Computed values

Within r2SCAN, CsSnBr2I (space group Amm2) is found to have a density of 4.230 g/cm³, a mean distance to the nearest neighbour of 3.175 Å, a lattice constant a of 6.218 Å, a lattice constant b of 8.245 Å, a lattice constant c of 8.245 Å and a mean distance from the Sn site to its 2 nearest neighbours of 2.882 Å.
Mg6GaSb (space group P-6m2) was studied in PET-OMAD-S (machine-learned potential), where its shear modulus (Hill average) equals 13.78 GPa, its Young's modulus (Hill average) equals 37.15 GPa, its elastic constant C11 equals 63.75 GPa, its elastic constant C12 equals 32.07 GPa, its elastic constant C13 equals 27.31 GPa and its elastic constant C33 equals 65.29 GPa.
LiFeH4 (space group Cmmm) was studied in r²SCAN+rVV10, where its density of states within about 0.2 eV of the Fermi level equals 0.104 states/eV per atom, its spin polarisation near the Fermi level equals -47.12 % and its largest spin moment on one atom equals 2.012 μB.
wurtzite cadmium(II) sulfide (+2% isotropic strain within the (10-10) plane) was studied in vdW-DF-cx, where its volume equals 26 Å³ per atom. Measurements on unstrained CdS (P63mc) find a volume of 25.12 Å³/atom (diffraction).
ordered Zn0.75Hg0.25Se (space group Pm) (-1% isotropic strain within the (010) plane) was studied in PBEsol, where its hole mass (harmonic mean over directions) equals 0.150 m_e, its energy relative to the unstrained cell equals 1.624 meV/atom and its mean in-plane stress, positive in tension equals -1.012 GPa.
Within optB88-vdW, WSeTe (space group Cm) (+1.6% isotropic strain within the (001) plane) is found to have a mean electron effective mass of 0.54 electron masses.
Within PBEsol, TiTaNb2Rh4 (space group Amm2) is found to have a density of states within about 0.2 eV of the Fermi level of 0.471 states/eV per atom.
Within PBEsol, a 2D form of NiClI (ε_biax = +0.5% in plane) (remark: doubtful) is found to have a work function of 5.9 eV.
ScGeSbTe4 (space group R3m) (+2% isotropic strain within the (0001) plane) was studied in r²SCAN+rVV10, where its lattice constant a equals 4.255 Å, its lattice constant c equals 41.11 Å, its density equals 5.793 g/cm³, its mean distance to the nearest neighbour equals 2.915 Å, its shortest distance from Sb to its first shell of neighbours equals 2.960 Å and its longest distance from Sb to its first shell of neighbours equals 3.288 Å.
zinc-blende ZnSe (-3% isotropic strain within the (001) plane) was studied in PBEsol, where its energy relative to the unstrained cell equals 11.42 meV/atom and its mean in-plane stress, positive in tension equals -2.645 GPa.
Within PBEsol, La2Mn3Ir3Ge4 (space group P2/m) (+0.75% biaxial strain in the (001) plane) is found to have a net magnetic moment of 0.6 μB per atom.
Within r2SCAN, ordered Ta0.25Nb0.75P (space group C2) (remark: doubtful: it includes the strain energy of another functional's geometry) is found to have a formation energy of -1.0 eV per atom.
Within PET-OMAD-S (machine-learned potential), La5Sb3 (space group P6_3/mcm) is found to have a volume of 32 Å³ per atom.
Within PBE0, hexagonal lanthanum(III) oxide (space group P-3m1) is found to have a theoretical band gap of 6.1 eV. As measured, it has a band gap of 5.4 eV.
Within PBEsol, rock-salt niobium(IV) carbide (space group Fm-3m) is found to have an elastic constant C44 of 170.7 GPa, a Poisson's ratio (Hill average) of 0.228, a longitudinal speed of sound in a polycrystal of 8.755 km/s, a transverse speed of sound in a polycrystal of 5.195 km/s and an elastic Debye temperature of 770.1 K. When it is measured, the C44 is 150 GPa (rock salt, single crystal), the Poisson's ratio is 0.22 (experiment of Brown et al. 1966) and the Debye temperature is 637 K (NaCl type, 298 K, diffraction, X-ray Debye-Waller factors).
Co3Al4 (space group C2/m) was studied in PBE, where its density of states at the Fermi level equals 0.875 states/eV per atom.
Within PBEsol, mercury(II) sulfate (space group F-43m) (external pressure of 6 GPa) is found to have a mean electron effective mass of 0.47 electron masses.
Within SevenNet-l3i5 (machine-learned potential), ordered Zr0.25Ti0.75O2 (space group C222) is found to have a formation energy of -3.1 eV per atom.
Within PBEsol, CrTiCN (space group Cm) (at 4.5 GPa) is found to have a theoretical band gap of 0.0 eV.
Pb3ZrHf2O9 (space group Cmm2) was studied in PBE, where its volume equals 15 Å³ per atom.
Fe2Co2N (space group P4/mmm) was studied in PBE, where its density of states within about 0.2 eV of the Fermi level equals 0.891 states/eV per atom, its spin polarisation near the Fermi level equals -54.82 % and its largest spin moment on one atom equals 2.212 μB.
Mo2Ni (space group Fm-3m) (external pressure of 3 GPa) was studied in EAM (force field), where its volume equals 17 Å³ per atom.
WTeCrMoS12 (space group P4) was studied in PBE (remark: doubtful: the gap is so narrow that the bands may be crossed or inverted), where its theoretical smallest direct gap equals 0.113 eV.
Within PET-OMat-S (machine-learned potential), ZrAl2Sn (space group Pmm2) is found to have a volume of 20 Å³ per atom.